Computed values

r2SCAN run on Y4ZrNbZn6 in C2/m, monoclinic finished: average volume per atom = 20.5 Å3/atom
r2SCAN run on Cs3CuF6 in P-1, triclinic, under 2 GPa (remark: without LO-TO splitting) finished: ω_max(Γ) = 513 cm⁻¹
PBEsol run on Y2TiNiCu2Al3 in Amm2, orthorhombic finished: average volume per atom = 17.0 Å3/atom
SCAN+rVV10 run on Cu2ZnSiS2Te2 in C2, monoclinic, (001) biaxial strain, ε = -1.5% finished: average volume per atom = 21.1 Å3/atom
SCAN run on fergusonite LuTaO4 in C2/c, monoclinic finished: calculated VBM–CBM gap = 4.54 eV
r2SCAN run on V3Cr in Fm-3m finished: bulk modulus = 214 GPa
LDA run on B1 ZnO finished: average volume per atom = 9.3 Å3/atom [measured: ZnO (P63mc): volume 11.90 Å³/atom (293 K, diffraction)]
r2SCAN run on CaTaO3 in P4/mbm, tetragonal finished: ρ_calc = 7.266 g/cm^3, average nearest-neighbor distance ⟨dNN⟩ = 2.109 Å, lattice parameter along the a axis = 5.524 Å, c lattice constant = 4.030 Å, average nearest-neighbor distance at the 12-coordinate Ca site = 2.807 Å